1. NaCl-type LaSb: r2SCAN-L V/N 34.9 Å³/atom [experimental value: volume 33.93 Å³/atom (diffraction)]
2. beta-HgS, -1.2% axial strain in the [111] direction: hybrid DFT (HSE06) V/N 25.9 Å³/atom [experimental value: unstrained HgS (F-43m): volume 25.05 Å³/atom (diffraction)]
3. Mn3Co4Al (Cmmm), Cmmm order with 42% unlike pairs: DFT (r2SCAN) V/N 11.4 Å³/atom
4. C4H2N4S4 (C2/c), at 3 GPa: rVV10 V/N 12.5 Å³/atom [experimental value: C4H2N4S4 (C2/c) at ambient pressure: volume 15.05 Å³/atom (291 K, diffraction)]
5. PbSnZnTe3 (I4mm): HSEsol+SOC V/N 29.4 Å³/atom
6. C2H5N3O3 (Cc), at 3 GPa: r2SCAN+rVV10 V/N 7.2 Å³/atom [experimental value: C2H5N3O3 (Cc) at ambient pressure: volume 8.42 Å³/atom (77 K, diffraction)]
7. ScCr2AlO6 (R3): hybrid DFT (HSE06) V/N 9.8 Å³/atom
8. Ta4FeP (P4/mcc), (001) in-plane biaxial strain of -1.2%: DFT (PBEsol) V/N 15.1 Å³/atom
9. Ag5BiO5 (C2/m), (001) in-plane biaxial strain of +0.8%: DFT (PBEsol) V/N 14.2 Å³/atom
10. C17H10N5O8S4 (P-1): rVV10 V/N 11.6 Å³/atom [experimental value: volume 11.90 Å³/atom (200 K, diffraction)]
11. ReWTe4 (P-3m1): rev-vdW-DF2 V/N 25.6 Å³/atom
12. Ba2IrRuIn4 (Amm2): PET-OMat-S (machine-learned potential) V/N 27.3 Å³/atom
13. Nb3Al4 (I4/mmm): DFT (PBEsol) V/N 16.7 Å³/atom
14. BaNbP2 (R-3m): DFT (PBEsol) V/N 21.6 Å³/atom
15. PtAgF6 (R-3), +1% axial strain in the [1-100] direction: DFT (r2SCAN) V/N 13.6 Å³/atom
16. Sr2NiO3I (P4/nmm): PET-OMat-S (machine-learned potential) V/N 19.7 Å³/atom
17. LaY2O4 (Cmcm): DFT (PBEsol) V/N 14.5 Å³/atom
18. AlB2-type VB2 (P6/mmm), (0001) in-plane biaxial strain of -0.8%: LAK V/N 7.8 Å³/atom [experimental value: unstrained VB2 (P6/mmm): volume 7.93 Å³/atom (295 K, diffraction)]
19. SiSb2Te4 (R3m), R3m atomic arrangement with 10% mixed pairs: rev-vdW-DF2 V/N 29.9 Å³/atom
20. trirutile MgTa2O6, -1.5% axial strain in the [110] direction: r2SCAN+SOC V/N 11.3 Å³/atom [experimental value: unstrained MgTa2O6 (P42/mnm): volume 11.38 Å³/atom (diffraction)]
21. Tl3AsS3 (R3m), (0001) in-plane biaxial strain of +0.8%: SevenNet-0 (machine-learned potential) (remark: doubtful: it relaxed to a cell whose proportions differ from the given one's by over 8%) V/N 29.6 Å³/atom [experimental value: unstrained Tl3AsS3 (R3m): volume 26.41 Å³/atom (diffraction)]
22. Y2Sn3Si2 (C2/m): DFT (PBEsol) V/N 22.7 Å³/atom
23. Mg3Pt2Ga4 (C2/m): DFT (r2SCAN) V/N 16.7 Å³/atom
24. CsScH2P2O8 (P2_1/c), +4.5% axial strain in the [100] direction: r2SCAN+D3(BJ) V/N 13.0 Å³/atom [experimental value: unstrained CsScH2P2O8 (P21/c): volume 12.88 Å³/atom (295 K, diffraction)]
25. HgBe7S5Se3 (P3m1): r2SCAN+rVV10 V/N 16.6 Å³/atom
26. MoPtSe2Te2 (P-3m1): r2SCAN+rVV10 V/N 24.0 Å³/atom
27. Sc3Ga3WO12 (R3): DFT (PBEsol) V/N 10.8 Å³/atom
28. Pb4Cd2TeSSe4 (C2), (100) in-plane biaxial strain of +1.6%: DFT (PBEsol) V/N 27.2 Å³/atom
29. LaIrAg (Imma): PET-MAD-S 1.6 (machine-learned potential) V/N 20.4 Å³/atom
30. PbGe3 (P3m1): DFT (r2SCAN) V/N 26.9 Å³/atom
31. IrGe2 (Fm-3m): BEEF-vdW V/N 18.0 Å³/atom
32. BaPdS2 (Cmcm), (001) in-plane biaxial strain of -1%: SevenNet-0 (machine-learned potential) V/N 25.7 Å³/atom